Calculated properties

With WC, we obtain for LaTiY2O6 (P3m1) a net magnetic moment of 0.1 μB/atom.

With rev-vdW-DF2, we obtain for ordered SnS0.75Se1.25 (Cm) a shortest distance from S to its first shell of neighbours of 2.618 Å and a longest distance from S to its first shell of neighbours of 2.638 Å.

With WC, we obtain for NiCu2Al (F-43m) a calculated band gap of 0.0 eV.

Calculations on ordered Sn0.4Si0.6C (R3m) (biaxially strained by +3% in the (10-10) plane, cell otherwise fixed) with DFT (PBEsol) yield a mean electron effective mass of 0.32 m_e.

Calculations on S2MoO9 (Cmmm) with DFT (PBEsol) yield a formation energy of -0.8 eV/atom.

Calculations on In2AuCl3 (P-3m1) (under an applied pressure of 3 GPa) with HSEsol yield a calculated smallest direct gap of 1.584 eV.

With DFT (PBE), we obtain for LaYSc2O6 (P-3m1) a mean electron effective mass of 0.98 m_e.

Calculations on La2YAlO6 (Amm2) with MACE-MPA-0 (machine-learned potential) yield a lowest optical phonon at the zone centre (negative if imaginary) of 87.85 cm⁻¹.

Calculations on TaNbP2 (P4/mmm) with PET-OMat-S (machine-learned potential) yield a bulk modulus of 176 GPa.

Experimentally, GeS0.5Se0.5 (alloy, Pnma) has a smallest direct gap of 1.38 eV (polarised absorption and photoreflectance). Calculations on ordered GeS0.5Se0.5 (Pmn21) with DFT-LDA yield a calculated smallest direct gap of 1.005 eV.

With DFT (PBEsol), we obtain for Sr2HfSnO6 (P4/mmm) a formation energy of -2.8 eV/atom.

When Sn (Fd-3m) is measured, the Debye temperature is 210 K (gray). When Sn (I41/amd) is measured, the Vickers hardness is 7 kgf/mm² (microhardness), the longitudinal speed of sound is 3.32 km/s (298 K) and the transverse speed of sound is 1.67 km/s (293 K, isotropic solid). When Sn (tetragonal, I41/amd) is measured, the Poisson's ratio is 0.33 (298 K). Calculations on gray tin (tin) with DFT (PBEsol) yield a Poisson's ratio (Hill average) of 0.284, a Vickers hardness (empirical estimate) of 3.187 GPa, a longitudinal speed of sound in a polycrystal of 3.521 km/s, a transverse speed of sound in a polycrystal of 1.934 km/s and an elastic Debye temperature of 196.3 K.

Calculations on Y2Sc2GaN5 (R3m) (-2% biaxial strain in the (0001) plane) with DFT (PBEsol) (remark: doubtful: the gap is so narrow that the bands may be inverted) yield a hole mass (harmonic mean over directions) of 0.493 m_e.

Calculations on zinc blende indium(III) antimonide (F-43m) (under biaxial strain of -2% in the (111) plane) with PET-OMat-S (machine-learned potential) yield an energy relative to the unstrained cell of 7.662 meV/atom and a mean in-plane stress, positive in tension of -1.725 GPa.

Calculations on Co3Ni3Sn4S4 (Cm) (biaxially strained by +1.6% in the (001) plane, cell otherwise fixed) with PET-OMat-S (machine-learned potential) yield an energy relative to the unstrained cell of 4.702 meV/atom and a mean in-plane stress, positive in tension of 2.758 GPa.

Calculations on ordered Ge0.75Si0.25 (P3m1) with DFT-LDA yield a calculated band gap of 0.2 eV.

Experimentally, unstrained NaF (Fm-3m) has a band gap of 11.5 eV (approximate). Calculations on rock-salt NaF (Fm-3m) (-1% biaxial strain in the (111) plane) with PBE0@PBE yield a calculated band gap of 9.1 eV.

Measurements on MgSiN2 (Pna21) find a = 5.282, b = 6.459, c = 4.986 Å (293 K, powder XRD, on the paper's own axes). Measurements on unstrained MgSiN2 (Pna21) find a density of 3.12 g/cm³ (X-ray density, X-ray powder diffraction). Calculations on orthorhombic magnesium silicon nitride (Pna21) (under biaxial strain of +0.5% in the (010) plane) with DFT (PBE) yield a lattice constant a of 5.335 Å, a lattice constant b of 6.468 Å, a lattice constant c of 5.052 Å, a density of 3.063 g/cm³, a mean distance to the nearest neighbour of 1.838 Å and a shortest distance from N to its first shell of neighbours of 1.747 Å.

Calculations on Sr14Fe3As12 (R3) with DFT (PBE) yield a net magnetic moment of 0.4 μB/atom.

Calculations on tetragonal LaOF (P4/nmm) with DFT (PBE) yield a bulk modulus of 105 GPa.

Calculations on GeSi2N4 (Pm) with DFT (PBEsol) yield a volume of 11 Å³/atom.

Calculations on Fe4Pd (I4/mmm) with DFT (PBE) yield a density of states within about 0.2 eV of the Fermi level of 0.961 states/eV per atom, a spin polarisation near the Fermi level of -65.98 % and a largest spin moment on one atom of 2.850 μB.

With DFT (PBE), we obtain for CaMnSnO4 (Imma) (+3% uniaxial strain along [100]) a lattice constant a of 6.653 Å, a lattice constant b of 6.527 Å, a lattice constant c of 9.160 Å, a density of 4.638 g/cm³, a mean distance to the nearest neighbour of 2.143 Å and a shortest distance from Mn to its first shell of neighbours of 2.203 Å.

Calculations on LiCuO2 (C2/m) with optB88-vdW yield a volume of 10 Å³/atom.